First-principles data

* TiSnS₂Se₂ in No. 44, at the lattice parameters of ZrSnS₂Se₂: HSE06 calculated band gap 0.66 eV
* CaZn4S5 in I-4m2, on the lattice of CaZn4Se5: PBEsol ε(0) 11.8
* Cr2NiPtN in P4/mmm: r2SCAN (remark: doubtful) frequency of the highest optical mode at Γ in the computed cell 641.7 cm-1, largest atomic spin magnetic moment 2.560 Bohr magnetons
* V₃Mo₅ intermetallic in No. 123: HSE06 formation energy per atom -0.15 eV/atom
* Al₅P₂AsSb₂ in No. 119: GAM calculated lowest direct bandgap 1.084 eV
* barium magnesium arsenide (Ba₂MgAs₂) in No. 36: r2SCAN V/N 32.8 A^3/atom
* Pb₃CdTe₃S in No. 47: r2SCAN crystallographic density Dx 7.625 g cm⁻³, mean nearest-neighbour distance 3.028 Å, cell parameter a 4.374 Å, unit-cell parameter b 6.448 Å, c-axis length 8.871 Å, mean bond length at the S site for 6-fold coordination 3.041 Å
* orthorhombic tridymite (SiO2) in C2221: r2SCAN (remark: without LO-TO splitting) ω_max(Γ) 1259 cm-1; vs experiment: SiO2 (P42/mnm): highest zone-centre phonon 966.2 cm⁻¹ (Raman)
* bismuth bromide in No. 12, +1% (001) biaxial strain: LDA V/N 31.5 A^3/atom; vs experiment: unstrained BiBr3 (C2/m): volume 36.37 Å³/atom (diffraction)
* Ni2AgAl3 in Cmmm: optB86b-vdW formation energy per atom -0.41 eV/atom
* InZn intermetallic in No. 141: PBEsol V/N 19.9 A^3/atom
* In2Ga2NAs3 in R3m: LDA formation energy per atom -0.02 eV/atom
* potassium magnesium copper selenide (KMgCuSe₂) in No. 13: r2SCAN cell parameter a 7.436 Å, unit-cell parameter b 5.600 Å, c-axis length 6.640 Å, crystallographic density Dx 3.585 g cm⁻³, mean nearest-neighbour distance 2.552 Å, conventional unit cell angle β 107.3 deg
* calcium carbide in No. 136: HSE06 calculated band gap 3.16 eV
* Ba₄Mg₂PdAuSn₄ in No. 44: PET-OMat-S (machine-learned potential) polycrystalline shear modulus in the Voigt-Reuss-Hill approximation 14.50 GPa, Hill-averaged Young's modulus 37.82 GPa, Poisson's ratio (Hill) 0.304, polycrystalline P-wave velocity 3.024 km s⁻¹, transverse elastic wave velocity in the polycrystal 1.605 km s⁻¹, θD from elastic constants 165.1 K
* MgTe in Fm-3m, +1.5% biaxial strain in the (001) plane: HSE06 calculated band gap 0.90 eV; vs experiment: unstrained MgTe (phase not stated): band gap 3.49 eV